Relaxed structures from a DFT study of B on O's site in CeO2 (Fm-3m)

They can include metastable forms and reference structures, such as a clean host or a free molecule. Learned potentials proposed many of the starting structures, and made any amorphous part.

A periodic cell (BCe20O39, charge +2, net moment 1 μB), relaxed in HSE06 with forces of up to 0.11 eV/Å left:
60
Lattice="-2.7188 5.4377 8.1565 8.1565 5.4377 2.7188 -8.1565 5.4377 -2.7188" pbc="T T T"
O -4.228 6.83 -1.319
Ce -2.679 2.726 -0.043
Ce 0.001 5.469 0.014
Ce -2.815 8.053 0.046
Ce -5.398 5.356 0.067
B 0.717 1.774 0.654
O -0.504 1.411 1.132
O -6.782 6.826 1.223
O 1.327 6.932 1.32
O -1.467 9.496 1.331
O -4.145 4.078 1.387
O -1.311 4.133 1.41
O 4.161 4.145 1.408
O 1.455 4.284 1.429
O -4.069 6.73 1.372
O -4.129 9.435 1.386
O 1.311 9.62 1.359
O -1.363 6.81 1.495
Ce -2.706 5.42 2.748
Ce 2.785 5.509 2.712
Ce -5.439 8.124 2.713
Ce 0.063 2.938 2.834
Ce 0.016 8.159 2.754
Ce -2.821 10.758 2.792
O -4.065 6.812 4.035
O 1.437 6.832 4.048
O -9.513 9.461 4.015
O -1.417 12.232 3.955
O -1.321 4.109 4.103
O 4.238 6.705 4.14
O -6.789 9.532 4.108
O -4.096 9.492 4.088
O -1.402 9.508 4.065
O 1.319 9.514 4.094
O -4.14 12.191 4.124
O 1.382 4.161 4.17
O -1.305 6.818 4.367
Ce -2.722 13.488 5.336
Ce -2.765 8.193 5.441
Ce 2.74 8.158 5.436
Ce -0.024 10.885 5.389
Ce 0.103 5.428 5.462
Ce -5.492 10.872 5.481
O -4.047 6.601 6.682
O -4.002 9.499 6.737
O -1.395 12.196 6.726
O 1.339 12.258 6.707
O 1.294 6.837 6.774
O -1.3 9.493 6.778
O 4.137 9.482 6.753
O -6.821 9.562 6.782
O 1.431 9.576 6.779
O -4.164 12.127 6.888
O -1.51 6.816 7.603
Ce -2.896 15.836 7.961
Ce 2.744 10.908 8.095
Ce 0.018 13.588 8.149
Ce 0.156 8.39 8.198
O 4.019 9.282 9.399
O 1.307 12.237 9.425

A periodic cell (BCe20O39, charge -1), relaxed in HSE06:
60
Lattice="-2.7188 5.4377 8.1565 8.1565 5.4377 2.7188 -8.1565 5.4377 -2.7188" pbc="T T T"
B -6.797 6.802 -1.366
Ce -2.714 2.692 -0.013
Ce -5.364 5.356 -0.007
Ce -2.725 8.129 0.007
Ce -0.075 10.792 0
O -6.799 6.805 1.207
O -1.392 4.106 1.33
O -4.076 4.058 1.365
O 4.11 4.107 1.382
O 1.359 4.175 1.356
O -4.051 6.794 1.387
O -1.351 6.794 1.393
O 1.359 6.799 1.356
O 1.359 9.419 1.356
O -4.102 9.506 1.36
O -1.401 9.484 1.371
Ce -0.081 2.808 2.714
Ce 2.693 5.449 2.715
Ce -2.726 5.462 2.735
Ce -5.448 8.172 2.682
Ce 0.009 8.151 2.725
Ce -2.739 10.873 2.713
O -9.508 9.494 4.044
O -1.383 4.106 4.068
O 1.345 4.116 4.121
O -4.078 6.803 4.075
O 1.334 6.806 4.07
O 4.024 6.789 4.066
O 6.676 6.792 4.073
O -6.797 9.531 4.09
O -4.079 9.515 4.075
O -1.36 9.53 4.06
O 1.35 9.495 4.106
O -4.079 12.241 4.075
O -1.391 12.241 4.102
O -1.372 6.812 4.159
Ce 2.715 8.147 5.428
Ce -5.417 10.873 5.437
Ce -0.005 10.893 5.383
Ce -2.715 13.584 5.44
Ce 0.005 5.455 5.486
Ce -2.709 8.172 5.469
O -1.344 9.553 6.748
O 1.373 12.25 6.711
O -4.106 6.794 6.763
O 1.39 6.805 6.767
O -6.757 9.485 6.78
O -4.054 9.506 6.79
O 1.382 9.545 6.8
O 4.078 9.526 6.794
O -6.676 12.23 6.795
O -4.024 12.226 6.803
O -1.333 12.243 6.799
O -1.36 6.805 6.944
Ce 2.726 10.901 8.134
Ce -0.01 13.589 8.144
Ce 0.082 8.246 8.154
Ce -2.694 10.886 8.154
O 4.075 9.495 9.503
O 1.35 12.232 9.475

A periodic cell (BCe20O39, charge -1), relaxed in HSE06:
60
Lattice="-2.7188 5.4377 8.1565 8.1565 5.4377 2.7188 -8.1565 5.4377 -2.7188" pbc="T T T"
B -6.797 6.802 -1.363
Ce -2.705 2.696 -0.014
Ce -2.734 8.134 0.007
Ce -5.347 5.359 0.067
O -1.402 4.122 1.33
O -6.801 6.807 1.334
O -4.068 4.049 1.38
O 1.359 4.09 1.356
O 4.12 4.122 1.382
O -4.039 6.809 1.401
O -1.342 6.796 1.372
O 1.359 6.798 1.356
O -4.111 9.506 1.36
O -1.418 9.475 1.359
O 1.359 9.506 1.356
Ce 2.704 5.436 2.712
Ce -2.718 5.468 2.734
Ce -5.454 8.172 2.708
Ce 0.005 8.164 2.715
Ce -2.735 10.866 2.703
Ce -0.102 2.804 2.779
O -9.501 9.479 4.032
O -1.36 9.531 4.044
O -1.389 4.115 4.079
O 1.352 4.126 4.135
O -4.078 6.805 4.075
O -1.365 6.819 4.098
O 1.342 6.804 4.057
O 4.038 6.782 4.068
O 6.705 6.793 4.075
O -6.797 9.531 4.105
O -4.079 9.515 4.075
O 1.344 9.48 4.119
O -4.079 12.233 4.075
O -1.405 12.229 4.118
Ce 2.727 8.136 5.427
Ce -2.702 8.172 5.442
Ce -5.421 10.866 5.447
Ce -0.007 10.9 5.4
Ce -2.727 13.574 5.441
Ce 0.007 5.462 5.468
O -4.119 6.809 6.749
O -1.353 9.563 6.734
O -1.358 6.806 6.815
O 1.404 6.792 6.75
O -6.739 9.475 6.791
O -4.046 9.506 6.79
O 4.078 9.521 6.794
O 1.388 9.553 6.79
O -6.705 12.23 6.794
O -4.038 12.22 6.801
O -1.341 12.242 6.811
O 1.366 12.256 6.771
Ce 0.101 8.242 8.09
Ce 2.718 10.905 8.134
Ce -2.704 10.873 8.156
Ce -0.006 13.601 8.154
O 4.067 9.487 9.488
O 1.34 12.233 9.496
Ce 5.346 10.797 10.802

A periodic cell (BCe20O39, charge +1), relaxed in HSE06 with forces of up to 0.26 eV/Å left:
60
Lattice="-2.7188 5.4377 8.1565 8.1565 5.4377 2.7188 -8.1565 5.4377 -2.7188" pbc="T T T"
O -4.043 6.746 -1.347
B -6.809 6.793 -0.855
Ce -2.666 2.629 -0.036
Ce -5.194 5.159 0.005
Ce -0.004 5.466 0.009
Ce -2.736 8.146 0.019
O -6.815 6.782 0.449
O -1.432 4.2 1.313
O 1.397 9.47 1.343
O -4.02 3.964 1.405
O 4.088 4.043 1.393
O 1.35 4.113 1.36
O -4.128 6.771 1.436
O 1.349 6.799 1.379
O -1.383 6.858 1.391
O -4.076 9.501 1.376
O -1.353 9.543 1.365
Ce -0.247 3.003 2.736
Ce 2.701 5.427 2.71
Ce 0.012 8.169 2.725
Ce -2.692 10.903 2.702
Ce -2.777 5.541 2.761
Ce -5.377 8.265 2.769
O 4.085 6.743 4.022
O -1.469 4.206 4.115
O -4.087 6.845 4.127
O 1.359 6.797 4.087
O 6.792 6.825 4.085
O -1.357 6.861 4.132
O -9.505 9.481 4.067
O -6.777 9.54 4.119
O -4.071 9.54 4.072
O 1.372 9.525 4.145
O -1.362 9.555 4.076
O -4.064 12.251 4.066
O -1.346 12.293 4.146
O 1.327 4.073 4.152
Ce -5.401 10.878 5.442
Ce 0.017 5.475 5.492
Ce 2.712 8.133 5.454
Ce -2.706 8.159 5.473
Ce -0.079 10.807 5.461
Ce -2.743 13.586 5.458
O 1.341 12.249 6.511
O -4.075 6.759 6.802
O 1.381 6.804 6.799
O -6.685 9.384 6.767
O -4.022 9.493 6.785
O -1.34 9.515 6.779
O 1.332 9.517 6.844
O 4.02 9.543 6.813
O -4.071 12.225 6.805
O -1.367 12.209 6.839
O -1.344 6.783 6.897
Ce 2.712 10.846 8.138
Ce -0.013 13.56 8.111
Ce -2.731 16.249 8.128
Ce 0.038 8.177 8.162
O 1.345 12.167 9.396
O 4.075 9.49 9.518

A periodic cell (BCe20O39, charge +1), relaxed in HSE06 with forces of up to 0.33 eV/Å left:
60
Lattice="-2.7188 5.4377 8.1565 8.1565 5.4377 2.7188 -8.1565 5.4377 -2.7188" pbc="T T T"
B -6.814 6.785 -0.775
Ce -2.647 2.62 -0.04
Ce -5.159 5.127 0.029
Ce -0.002 5.463 0.005
Ce -2.742 8.139 0.015
O -6.824 6.775 0.512
O 1.373 4.081 1.326
O -1.448 4.242 1.275
O -1.359 9.545 1.35
O 1.379 9.494 1.316
O 4.093 4.039 1.381
O -4.102 6.789 1.445
O 1.353 6.797 1.382
O -1.375 6.875 1.395
O -4.07 9.497 1.365
O -3.986 3.92 1.456
Ce 2.706 5.423 2.702
Ce 0.016 8.172 2.724
Ce -2.693 10.902 2.695
Ce -0.281 3.036 2.758
Ce -2.777 5.548 2.772
Ce -5.381 8.27 2.763
O 4.096 6.724 4.012
O 1.366 6.794 4.081
O 6.824 6.811 4.057
O -4.089 6.853 4.127
O -1.348 6.879 4.145
O -9.515 9.48 4.07
O -6.79 9.55 4.118
O -4.077 9.545 4.063
O -1.372 9.559 4.059
O -4.073 12.246 4.062
O 1.346 4.102 4.166
O -1.505 4.242 4.158
O 1.351 9.499 4.162
O -1.382 12.277 4.16
Ce -0.081 10.816 5.446
Ce -5.409 10.875 5.44
Ce 0.014 5.484 5.495
Ce 2.721 8.128 5.451
Ce -2.703 8.163 5.465
Ce -2.757 13.583 5.461
O 1.339 12.256 6.502
O -6.647 9.35 6.748
O -4.067 6.744 6.789
O 1.374 6.816 6.792
O -4.002 9.485 6.768
O -1.326 9.514 6.758
O 1.324 9.521 6.849
O 4.005 9.545 6.831
O -6.789 12.2 6.776
O -4.083 12.215 6.808
O -1.369 12.21 6.841
O -1.345 6.784 6.937
Ce 0.061 8.2 8.14
Ce 2.71 10.852 8.128
Ce -0.014 13.562 8.111
Ce -2.751 16.225 8.106
O 1.346 12.156 9.387
O 4.075 9.49 9.527

A periodic cell (BCe20O39, net moment 3 μB), relaxed in HSE06:
60
Lattice="-2.7188 5.4377 8.1565 8.1565 5.4377 2.7188 -8.1565 5.4377 -2.7188" pbc="T T T"
B -6.796 6.8 -1.362
O -4.095 6.792 -1.357
Ce -2.686 2.692 -0.013
Ce 0.005 5.439 0.005
Ce -2.753 8.129 0.006
Ce -5.351 5.333 0.091
O -6.804 6.809 1.339
O -1.414 9.478 1.343
O -4.069 4.052 1.373
O -1.395 4.116 1.353
O 1.359 4.082 1.356
O -4.05 6.79 1.396
O -1.349 6.798 1.367
O 1.359 6.8 1.356
O -4.112 9.499 1.352
O 1.359 9.517 1.356
Ce 2.712 5.44 2.707
Ce -2.716 5.469 2.736
Ce -5.453 8.171 2.716
Ce 0.009 8.161 2.711
Ce -2.719 10.867 2.701
Ce -0.094 2.829 2.803
O -9.513 9.484 4.04
O -1.356 9.539 4.04
O -1.376 4.111 4.084
O 1.345 4.122 4.128
O -4.077 6.812 4.075
O -1.352 6.822 4.093
O 1.37 6.802 4.065
O 4.096 6.778 4.067
O 6.814 6.792 4.069
O -6.801 9.54 4.109
O -4.078 9.518 4.076
O 1.356 9.484 4.11
O -4.079 12.227 4.074
O -1.399 12.247 4.105
Ce 2.74 8.131 5.431
Ce -2.703 8.172 5.435
Ce -5.437 10.868 5.449
Ce -0.009 10.908 5.4
Ce -2.74 13.567 5.437
Ce 0.009 5.47 5.469
O -1.346 9.56 6.741
O -4.108 6.791 6.754
O -1.355 6.808 6.811
O 1.398 6.81 6.764
O -6.744 9.478 6.807
O -4.045 9.498 6.797
O 1.376 9.549 6.785
O 4.078 9.519 6.794
O -4.096 12.216 6.802
O -1.37 12.24 6.804
O 1.352 12.26 6.776
Ce 0.095 8.268 8.066
Ce 2.715 10.908 8.132
Ce -0.009 13.598 8.158
O 4.068 9.488 9.495
O 1.394 9.555 9.517
O 1.348 12.235 9.501
Ce 5.349 10.77 10.778

A periodic cell (BCe20O39, charge +2, net moment 1 μB), relaxed in HSE06 with forces of up to 0.19 eV/Å left:
60
Lattice="-2.7188 5.4377 8.1565 8.1565 5.4377 2.7188 -8.1565 5.4377 -2.7188" pbc="T T T"
O -4.107 6.733 -1.36
B -6.822 6.781 -0.777
Ce -2.642 2.61 -0.042
Ce -5.152 5.118 0.021
Ce -0.009 5.462 0.006
Ce -2.747 8.137 0.017
O -6.828 6.772 0.499
O -1.435 4.216 1.323
O -1.356 9.547 1.349
O 1.406 9.515 1.337
O -4.004 3.953 1.404
O 4.082 4.036 1.379
O 1.343 4.063 1.354
O -4.135 6.758 1.426
O 1.349 6.798 1.374
O -1.389 6.871 1.398
O -4.082 9.491 1.367
Ce 2.711 5.427 2.707
Ce 0.016 8.169 2.725
Ce -2.687 10.904 2.699
Ce -0.285 3.044 2.761
Ce -2.779 5.561 2.771
Ce -5.379 8.274 2.776
O 4.12 6.731 4.019
O 1.314 4.077 4.148
O -1.477 4.224 4.128
O 1.377 6.793 4.084
O 6.862 6.833 4.067
O -4.087 6.858 4.12
O -1.345 6.876 4.149
O -9.518 9.478 4.068
O -4.069 9.549 4.068
O 1.391 9.522 4.132
O -6.784 9.551 4.12
O -1.353 9.567 4.062
O -4.066 12.248 4.068
O -1.355 12.309 4.136
Ce -5.409 10.872 5.441
Ce 0.019 5.484 5.498
Ce 2.724 8.13 5.451
Ce -2.703 8.17 5.467
Ce -0.081 10.816 5.456
Ce -2.757 13.581 5.459
O 1.334 12.255 6.515
O -4.069 6.737 6.788
O 1.383 6.82 6.797
O -6.675 9.37 6.775
O -4.013 9.479 6.79
O -1.329 9.518 6.769
O 1.326 9.518 6.835
O 4.016 9.547 6.809
O -4.101 12.213 6.808
O -1.382 12.208 6.833
O -1.34 6.785 6.936
Ce 0.058 8.202 8.136
Ce 2.708 10.848 8.124
Ce -0.014 13.559 8.105
Ce -2.752 16.221 8.098
O 1.347 12.161 9.393
O 4.07 9.484 9.521

A periodic cell (BCe20O39, charge +5), relaxed in DD-RSH-CAM:
60
Lattice="-2.7188 5.4377 8.1565 8.1565 5.4377 2.7188 -8.1565 5.4377 -2.7188" pbc="T T T"
O -4.88 7.045 -1.081
B -5.947 7.646 -0.475
Ce -2.63 2.657 -0.069
Ce -5.303 5.063 0.119
Ce -2.737 8.228 0.088
O -6.566 7.038 0.579
O -1.298 4.184 1.349
O -4.133 9.453 1.326
O -1.401 9.551 1.346
O -3.998 3.93 1.4
O 1.334 6.545 1.367
O -4.057 6.705 1.435
O -1.365 6.905 1.367
O 1.39 9.464 1.357
O 1.623 3.283 1.638
Ce 2.779 5.506 2.745
Ce -5.413 8.197 2.739
Ce -2.664 10.864 2.7
Ce -0.337 2.884 2.83
Ce -2.765 5.531 2.763
Ce 0.009 8.123 2.761
O 4.176 6.703 4.018
O -4.077 9.52 4.02
O -4.008 12.226 4.049
O -1.491 4.112 4.139
O 1.251 4.163 4.149
O -1.325 6.789 4.124
O 6.95 6.839 4.067
O -4.087 6.857 4.108
O 1.438 6.878 4.089
O -9.509 9.541 4.072
O -6.776 9.459 4.112
O -1.366 9.485 4.091
O 1.358 9.593 4.094
O -1.307 12.235 4.104
Ce -5.351 10.74 5.331
Ce -2.707 8.115 5.443
Ce 0.026 5.425 5.461
Ce 2.804 8.097 5.459
Ce -0.121 10.84 5.457
Ce -2.8 13.621 5.454
O 1.284 12.224 6.549
O -4.026 9.46 6.738
O 1.378 9.518 6.7
O -4.082 6.725 6.786
O 4.025 9.54 6.827
O -6.706 9.584 6.808
O -1.329 9.61 6.846
O -4.346 12.198 6.815
O -1.515 12.298 6.813
O -1.357 6.841 6.931
O 1.429 6.766 6.862
Ce 0.126 8.273 7.852
Ce 2.693 10.887 8.124
Ce -2.886 11.018 8.089
Ce -0.025 13.578 8.097
Ce -2.789 16.201 8.053
O 1.417 9.609 9.439
O 1.346 12.327 9.438
O 4.101 9.481 9.549

A periodic cell (BCe20O39, charge +3), relaxed in DD-RSH-CAM with forces of up to 0.10 eV/Å left:
60
Lattice="-2.7188 5.4377 8.1565 8.1565 5.4377 2.7188 -8.1565 5.4377 -2.7188" pbc="T T T"
O -4.062 4.08 -1.335
O -4.214 6.815 -1.327
Ce -2.722 2.768 -0.087
Ce -0.001 5.467 0.019
Ce -2.812 8.049 0.043
Ce -5.412 5.367 0.074
B 0.733 1.754 0.678
O -0.496 1.395 1.14
O -6.785 6.83 1.249
O -4.115 4.058 1.333
O 1.333 6.937 1.314
O -1.454 9.465 1.329
O -1.379 4.044 1.352
O 4.143 4.138 1.392
O 1.428 4.307 1.445
O -4.071 6.741 1.374
O -4.133 9.467 1.391
O 1.323 9.623 1.356
O -1.35 6.767 1.488
Ce -2.705 5.406 2.736
Ce 2.794 5.51 2.706
Ce -5.441 8.127 2.723
Ce 0.058 2.916 2.834
Ce 0.03 8.152 2.759
Ce -2.799 10.761 2.788
O -4.059 6.812 4.05
O 1.488 6.827 4.048
O -9.519 9.478 4.005
O -1.409 12.227 3.966
O -1.335 4.102 4.073
O 4.38 6.773 4.063
O -6.781 9.531 4.125
O -4.072 9.503 4.104
O -1.387 9.504 4.065
O 1.335 9.519 4.095
O -4.144 12.198 4.088
O 1.366 4.147 4.177
O -1.292 6.814 4.37
Ce -2.721 13.493 5.328
Ce 0.111 5.418 5.449
Ce -2.771 8.195 5.432
Ce 2.732 8.178 5.449
Ce -0.034 10.881 5.4
Ce -5.495 10.889 5.469
O -4.119 6.673 6.737
O 4.116 9.498 6.74
O -1.399 12.205 6.731
O 1.338 12.254 6.744
O 1.285 6.839 6.781
O -4.073 9.455 6.785
O -1.331 9.494 6.783
O 1.413 9.569 6.777
O -4.159 12.127 6.866
O -1.535 6.82 7.601
Ce -2.904 15.848 7.965
Ce 2.736 10.923 8.096
Ce -0.004 13.586 8.14
Ce 0.145 8.375 8.197
O 4.015 9.309 9.39
O 1.332 12.282 9.476

A periodic cell (BCe20O39, charge +2, net moment 1 μB), relaxed in DD-RSH-CAM with forces of up to 0.41 eV/Å left:
60
Lattice="-2.7188 5.4377 8.1565 8.1565 5.4377 2.7188 -8.1565 5.4377 -2.7188" pbc="T T T"
O -4.13 6.704 -1.343
B -6.859 6.798 -0.857
Ce -2.616 2.602 -0.035
Ce -5.12 5.088 0.046
Ce -0.021 5.459 0.018
Ce -2.752 8.134 0.024
O -6.814 6.734 0.395
O 1.377 4.091 1.321
O -1.469 4.238 1.279
O -1.328 9.533 1.339
O -4.011 3.944 1.418
O 4.09 4.028 1.376
O -4.154 6.728 1.419
O 1.341 6.812 1.395
O -1.396 6.874 1.403
O -4.045 9.479 1.364
O 1.454 9.538 1.354
Ce 2.713 5.428 2.707
Ce 0.018 8.17 2.731
Ce -2.673 10.897 2.692
Ce -0.289 3.06 2.789
Ce -2.767 5.561 2.784
Ce -5.376 8.293 2.794
O 4.111 6.731 4.016
O 1.371 6.817 4.097
O 6.841 6.796 4.052
O -4.081 6.851 4.122
O -1.341 6.876 4.134
O -9.531 9.48 4.092
O -4.074 9.541 4.06
O -1.352 9.55 4.052
O 1.42 9.552 4.124
O -4.075 12.239 4.069
O 1.371 4.115 4.186
O -1.511 4.254 4.192
O -6.792 9.546 4.156
O -1.379 12.262 4.172
Ce -5.407 10.877 5.447
Ce 0.017 5.495 5.504
Ce 2.722 8.115 5.461
Ce -2.696 8.167 5.459
Ce -0.102 10.818 5.465
Ce -2.765 13.578 5.46
O 1.335 12.258 6.488
O -4.065 6.739 6.781
O 1.379 6.819 6.81
O -6.669 9.38 6.82
O -4.011 9.48 6.767
O -1.329 9.527 6.755
O 1.322 9.515 6.836
O 4.005 9.535 6.808
O -4.109 12.218 6.811
O -1.342 6.796 6.907
O -1.382 12.218 6.856
Ce 0.06 8.225 8.118
Ce 2.708 10.843 8.12
Ce -0.025 13.563 8.115
Ce -2.769 16.211 8.071
O 1.346 12.164 9.383
O 4.059 9.491 9.512

A periodic cell (BCe20O39, net moment 3 μB), relaxed in DD-RSH-CAM with forces of up to 0.13 eV/Å left:
60
Lattice="-2.7188 5.4377 8.1565 8.1565 5.4377 2.7188 -8.1565 5.4377 -2.7188" pbc="T T T"
B -6.797 6.8 -1.362
O -4.047 4.058 -1.344
Ce -2.693 2.693 -0.007
Ce 0.009 5.438 0.004
Ce -2.746 8.131 0
Ce -5.354 5.346 0.082
O -1.392 9.496 1.338
O -4.064 4.051 1.373
O -1.375 4.098 1.371
O 1.359 4.117 1.356
O -6.803 6.809 1.395
O -4.058 6.782 1.379
O -1.351 6.797 1.353
O 1.359 6.8 1.356
O 4.069 6.797 1.358
O -4.102 9.501 1.35
O 1.359 9.482 1.356
Ce 2.709 5.438 2.709
Ce -2.718 5.465 2.731
Ce -5.451 8.168 2.718
Ce 0.007 8.163 2.707
Ce -2.722 10.87 2.702
Ce -0.085 2.816 2.8
O -1.376 4.111 4.089
O 1.34 4.105 4.107
O -4.077 6.809 4.075
O -1.362 6.815 4.067
O 1.357 6.803 4.066
O 4.07 6.785 4.078
O 6.758 6.792 4.07
O -9.531 9.502 4.06
O -6.802 9.537 4.099
O -4.078 9.519 4.075
O -1.354 9.537 4.051
O 1.374 9.503 4.09
O -4.079 12.23 4.074
O -1.382 12.255 4.096
Ce 2.734 8.135 5.433
Ce -2.705 8.168 5.432
Ce -5.435 10.87 5.447
Ce -0.002 10.907 5.408
Ce -2.735 13.572 5.435
Ce 0.002 5.469 5.461
O -4.099 6.783 6.772
O -1.356 6.808 6.755
O 1.38 6.818 6.773
O -4.054 9.501 6.799
O -1.341 9.542 6.763
O 1.376 9.55 6.78
O 4.078 9.519 6.794
O -6.758 12.229 6.799
O -4.07 12.223 6.791
O -1.356 12.241 6.802
O 1.363 12.252 6.802
Ce 0.085 8.254 8.069
Ce 2.718 10.903 8.137
Ce -0.007 13.6 8.161
O 1.374 9.536 9.498
O 4.063 9.487 9.495
Ce 5.352 10.783 10.786

A periodic cell (BCe20O39, charge -1), relaxed in DD-RSH-CAM:
60
Lattice="-2.7188 5.4377 8.1565 8.1565 5.4377 2.7188 -8.1565 5.4377 -2.7188" pbc="T T T"
B -6.797 6.801 -1.363
Ce -2.713 2.692 -0.005
Ce -5.37 5.364 -0.012
Ce -2.725 8.13 -0.002
Ce -0.068 10.801 0.005
O -6.799 6.808 1.247
O -1.377 4.1 1.34
O -4.058 4.055 1.37
O 4.095 4.1 1.373
O 1.359 4.199 1.356
O -4.061 6.793 1.381
O -1.354 6.797 1.386
O 1.359 6.796 1.356
O 1.359 9.39 1.356
O -4.094 9.506 1.358
O -1.386 9.497 1.362
Ce -0.073 2.803 2.709
Ce 2.689 5.447 2.712
Ce -2.728 5.461 2.738
Ce -5.448 8.167 2.684
Ce 0.011 8.154 2.718
Ce -2.74 10.872 2.71
O -9.52 9.5 4.048
O -1.387 4.113 4.077
O 1.343 4.111 4.116
O -4.078 6.795 4.074
O -1.374 6.81 4.145
O 1.322 6.808 4.068
O 4.004 6.792 4.068
O 6.64 6.792 4.075
O -6.799 9.533 4.091
O -4.079 9.504 4.075
O -1.358 9.532 4.058
O 1.363 9.501 4.102
O -4.079 12.227 4.075
O -1.384 12.247 4.1
Ce 2.717 8.146 5.429
Ce -5.416 10.872 5.441
Ce 0.001 10.895 5.381
Ce -2.717 13.584 5.44
Ce -0.001 5.458 5.487
Ce -2.708 8.166 5.466
O 1.376 12.248 6.725
O -4.098 6.793 6.769
O 1.382 6.811 6.769
O -6.771 9.497 6.788
O -4.063 9.506 6.791
O -1.343 9.548 6.753
O 4.078 9.516 6.794
O 1.387 9.552 6.791
O -6.64 12.229 6.793
O -4.004 12.229 6.801
O -1.321 12.244 6.801
O -1.361 6.808 6.903
Ce 2.727 10.899 8.13
Ce 0.073 8.241 8.159
Ce -2.689 10.885 8.156
Ce -0.012 13.592 8.151
O 4.057 9.492 9.498
O 1.353 12.235 9.482

A periodic cell (BCe20O39, charge -1), relaxed in DD-RSH-CAM:
60
Lattice="-2.7188 5.4377 8.1565 8.1565 5.4377 2.7188 -8.1565 5.4377 -2.7188" pbc="T T T"
B -6.797 6.8 -1.362
Ce -2.715 2.7 -0.004
Ce -5.37 5.391 0.04
Ce -2.723 8.138 -0.003
O -4.063 4.065 1.369
O -1.377 4.101 1.351
O 1.359 4.127 1.356
O -6.801 6.806 1.407
O -4.06 6.799 1.38
O -1.352 6.798 1.353
O 1.359 6.796 1.356
O 4.07 6.798 1.359
O -4.092 9.51 1.356
O -1.385 9.5 1.351
O 1.359 9.467 1.356
Ce 2.697 5.433 2.712
Ce -2.716 5.461 2.728
Ce -5.457 8.164 2.713
Ce 0.007 8.168 2.707
Ce -2.739 10.871 2.702
Ce -0.073 2.773 2.755
O -9.523 9.498 4.05
O -1.377 4.104 4.076
O 1.35 4.105 4.108
O -4.078 6.795 4.075
O -1.375 6.811 4.062
O 1.325 6.804 4.066
O 4.007 6.793 4.078
O 6.649 6.794 4.076
O -6.801 9.531 4.094
O -4.079 9.507 4.075
O -1.356 9.531 4.056
O 1.366 9.499 4.1
O -4.079 12.227 4.075
O -1.384 12.243 4.1
Ce 2.72 8.141 5.427
Ce -2.7 8.164 5.437
Ce -5.417 10.87 5.448
Ce 0.003 10.899 5.413
Ce -2.72 13.579 5.442
Ce -0.003 5.462 5.456
O -1.357 6.805 6.742
O -4.098 6.799 6.77
O 1.382 6.806 6.769
O -6.772 9.5 6.8
O -4.064 9.51 6.792
O -1.35 9.541 6.761
O 1.377 9.542 6.792
O 4.078 9.513 6.794
O -6.649 12.231 6.793
O -4.007 12.231 6.791
O -1.324 12.241 6.802
O 1.375 12.248 6.807
Ce 0.073 8.211 8.114
Ce 2.716 10.899 8.14
Ce -2.697 10.87 8.156
Ce -0.008 13.605 8.162
O 1.375 9.538 9.518
O 4.062 9.502 9.499
Ce 5.369 10.829 10.829

A periodic cell (BCe20O39, charge +2, net moment 1 μB), relaxed in DD-RSH-CAM with forces of up to 0.11 eV/Å left:
60
Lattice="-2.7188 5.4377 8.1565 8.1565 5.4377 2.7188 -8.1565 5.4377 -2.7188" pbc="T T T"
O -4.207 6.822 -1.33
Ce -2.671 2.725 -0.043
Ce 0.003 5.47 0.014
Ce -2.81 8.055 0.045
Ce -5.399 5.355 0.073
B 0.753 1.749 0.691
O -0.493 1.409 1.127
O -6.787 6.832 1.243
O 1.324 6.938 1.311
O -1.474 9.509 1.325
O -4.151 4.096 1.394
O -1.304 4.135 1.41
O 4.16 4.125 1.393
O 1.458 4.301 1.43
O -4.069 6.742 1.361
O -4.144 9.447 1.381
O 1.299 9.618 1.371
O -1.361 6.818 1.498
Ce -2.708 5.419 2.744
Ce 2.787 5.511 2.706
Ce -5.445 8.116 2.71
Ce 0.059 2.927 2.831
Ce 0.022 8.163 2.755
Ce -2.831 10.758 2.794
O -1.415 12.231 3.946
O -4.072 6.814 4.018
O 1.44 6.831 4.038
O -9.506 9.474 4.017
O -1.334 4.096 4.096
O -6.777 9.523 4.103
O -4.087 9.493 4.083
O -1.398 9.506 4.066
O 1.322 9.517 4.098
O -4.142 12.194 4.134
O 1.361 4.154 4.164
O 4.229 6.716 4.15
O -1.307 6.806 4.374
Ce -2.717 13.491 5.332
Ce 0.11 5.419 5.449
Ce -2.77 8.198 5.427
Ce 2.736 8.161 5.443
Ce -0.03 10.88 5.395
Ce -5.496 10.875 5.491
O -4.026 6.6 6.663
O -4.006 9.506 6.737
O -1.397 12.195 6.719
O 1.334 12.252 6.727
O 1.284 6.831 6.773
O -1.296 9.483 6.777
O 4.128 9.49 6.76
O -6.838 9.559 6.775
O 1.426 9.57 6.774
O -4.161 12.135 6.894
O -1.502 6.806 7.622
Ce -2.896 15.851 7.956
Ce 2.745 10.913 8.091
Ce 0.159 8.379 8.198
Ce 0.015 13.591 8.152
O 4.025 9.292 9.398
O 1.305 12.225 9.437
